First-principles data

We ran r²SCAN+U on monoclinic CrSn(PO4)2 (space group P21/m) and found that its volume per atom is 12 A^3/atom.

When monoclinic ZnP2S6 (space group C2/c) is calculated with DFT (r2SCAN), the volume per atom is 22 A^3/atom.

When LiCaVF6 (space group P312) is calculated with r²SCAN+U, the volume per atom is 12 A^3/atom.

When monoclinic KGaI4 (space group P21/c) is calculated with r²SCAN+rVV10, the volume per atom is 42 A^3/atom. Experimentally, it has a volume of 43.47 Å³/atom (diffraction).

We ran DFT (r2SCAN) on SrScAu (space group P4/nmm) and found that its volume per atom is 29 A^3/atom.

We ran DFT (r2SCAN) on orthorhombic AgZn6Ga (space group Amm2) and found that its volume per atom is 15 A^3/atom.

When hexagonal ErCdGa (space group P-62m) is calculated with DFT (r2SCAN), the volume per atom is 21 A^3/atom.

When hexagonal HfAgGa (space group P-6m2) is calculated with DFT (r2SCAN), the volume per atom is 18 A^3/atom.

When Cs4PaO5 (space group P-1) is calculated with DFT (r2SCAN), the volume per atom is 24 A^3/atom.

When BiFeCr2O8 (space group C2/m) is calculated with r²SCAN+U, the volume per atom is 11 A^3/atom.

We ran DFT (r2SCAN) on monoclinic Gd(SO4)(OH) (space group P21/c) and found that its volume per atom is 11 A^3/atom. In experiments on Gd(SO4)(OH) (P21/c), the volume is 10.84 Å³/atom (100 K, diffraction).

We ran DFT (r2SCAN) on monoclinic BaSr5Au3 (space group P2/m) and found that its volume per atom is 43 A^3/atom.

When monoclinic W2RhPt6 (space group C2/m) is calculated with DFT (r2SCAN), the volume per atom is 15 A^3/atom.

We ran r²SCAN+rVV10 on triclinic RbTlCuBr6 (space group P1) and found that its volume per atom is 33 A^3/atom.

We ran DFT (r2SCAN) on orthorhombic Y3Rh2Si3 (space group Cmcm) and found that its volume per atom is 19 A^3/atom.

When monoclinic Rb2Na(O2)4 (space group C2/m) is calculated with DFT (r2SCAN), the volume per atom is 17 A^3/atom.

When trigonal CaTaAsO6 (space group P-31c) is calculated with DFT (r2SCAN), the volume per atom is 12 A^3/atom.

When triclinic Ca2Ag5F12 (space group P-1) is calculated with DFT (r2SCAN), the volume per atom is 14 A^3/atom.

We ran DFT (r2SCAN) on monoclinic La8MgAg2 (space group C2/m) and found that its volume per atom is 33 A^3/atom.

We ran DFT (r2SCAN) on orthorhombic RhPt3Sn (space group Cmcm) and found that its volume per atom is 16 A^3/atom.

When cubic AgCu3Ni4O12 (space group Im-3) is calculated with r²SCAN+U, the volume per atom is 9 A^3/atom.

We ran DFT (r2SCAN) on Y2Mn7B3 (space group P6/mmm) and found that its volume per atom is 13 A^3/atom.

We ran DFT (r2SCAN) on SrMgSn (space group P-62m) and found that its volume per atom is 30 A^3/atom. As measured, SrMgSn (Pnma) has a volume of 29.35 Å³/atom (diffraction).

When orthorhombic Y6Rh2Ge (space group Immm) is calculated with DFT (r2SCAN), the volume per atom is 25 A^3/atom.

We ran r²SCAN+rVV10 on monoclinic SnSbTe4 (space group C2/m) and found that its volume per atom is 31 A^3/atom.

We ran r²SCAN+U+rVV10 on InTi2Br8 (space group C2/m) and found that its volume per atom is 35 A^3/atom.

We ran r²SCAN+rVV10 on Pb3I4Br2 (space group R-3m) and found that its volume per atom is 40 A^3/atom.

We ran r²SCAN+rVV10 on orthorhombic Cs2LiCdBr5 (space group Cmc21) and found that its volume per atom is 35 A^3/atom.

We ran DFT (r2SCAN) on MnInTiS3 (space group Cmcm) and found that its volume per atom is 19 A^3/atom.

When orthorhombic La4SnSe2S (space group Imma) is calculated with r²SCAN+rVV10, the volume per atom is 29 A^3/atom.

We ran DFT (r2SCAN) on orthorhombic Mg3AgZn (space group Pmmn) and found that its volume per atom is 20 A^3/atom.

When monoclinic NbOIBr2 (space group C2) is calculated with r²SCAN+rVV10, the volume per atom is 28 A^3/atom.